We ran HSE on LiCu3TiS4 (P-43m) and found that its calculated Eg is 2.58 eV. When it is measured, the band gap is 2.23 eV (powder, diffuse reflectance).